Simulation summary

compound & measured & method & atomic volume [Å^3/atom] \\
\hline
atokite (Pd3Sn) & volume 15.71 Å³/atom (diffraction) & vdW-DF2 & 18 \\